First-principles data

When Fe7C3 in Pnma is calculated with optB86b-vdW, the volume is 8.9 A^3/atom. As measured, it has a volume of 9.31 Å³/atom (diffraction).

When Heusler Co2FeSi is calculated with optB86b-vdW, the volume is 10.9 A^3/atom.